DFT results

r2SCAN meta-GGA predicts that Pm3Nb2N6 [I4/mmm] has an elastic shear modulus of 85 GPa and an elastic modulus of 221 GPa.

r2SCAN meta-GGA gives cubic Mn24Al5 intermetallic [I-43m, cubic] a ΔEf of -0.1 eV/atom.

AFQMC on cohesion (against r2SCAN+rVV10) gives tetragonal lead tin telluride (PbSnTe2) [P4/mmm, tetragonal] an AFQMC correction to E_coh of -0.05 eV/atom.

HSE06 hybrid DFT predicts that urea (CH4ON2) has a calculated E_gap of 6.7 eV. As measured, CH4ON2 (P-421m) has an optical gap of 6.18 eV (optical data).